Computed values

Q: What does DFT (r2SCAN) give for rhombohedral AlLuYLaO6 (R3)?
A: The formation energy is -3.64 eV per atom.

Q: What does hybrid DFT (HSE06) give for cubic TaCuIr2 (Fm-3m)?
A: The density of states within about 0.2 eV of the Fermi level is 0.106 states/eV per atom, the shear modulus (Hill average) is 103.7 GPa, the Young's modulus (Hill average) is 277.8 GPa, the elastic constant C11 is 348.1 GPa, the elastic constant C12 is 256.7 GPa and the elastic constant C44 is 177.9 GPa.

Task: estimate the DFT (PBEsol) result for trigonal NbTaSrCa2BaO9 (P3m1) (remark: doubtful: the cell and its end members may not have kept one structure).
Answer: energy of mixing from Ba3SrTaNbO9 and Ca3SrTaNbO9 in the P3m1 structure 3.525 meV/atom

As measured, Li2CN2 (I4/mmm) has a volume of 11.78 Å³/atom (diffraction).
Q: What does SCAN+rVV10 give for rhombohedral Li2CN2 (R-3m)?
A: The volume is 10.3 Å³ per atom.

Q: What does DFT (PBEsol) give for tetragonal NiRh2LaB (P4/mmm) (remark: without LO-TO splitting)?
A: The highest zone-center phonon is 497 cm⁻¹.

Q: What does GW (G₀W₀@r²SCAN) give for tetragonal ZnMg2O3 (I4/mmm) (uniaxially strained by -2.4% along [110])?
A: The calculated smallest direct gap is 5.823 eV.

Task: estimate the revTPSS result for tetragonal ZnMgSSe (P4/mmm).
Answer: volume 18.1 Å³ per atom

Q: What does SevenNet-0 (machine-learned potential) give for trigonal In3RhPd2 (P-3m1)?
A: The elastic constant C44 is 16.13 GPa, the Poisson's ratio (Hill average) is 0.432, the longitudinal speed of sound in a polycrystal is 3.896 km/s, the transverse speed of sound in a polycrystal is 1.347 km/s and the elastic Debye temperature is 174.9 K.